How well do first-principles methods describe PdAu2F8 (P21/c)?

Volume
- calculated, r2SCAN: 14.36 Å³/atom
- experiment: 14.45 Å³/atom (diffraction)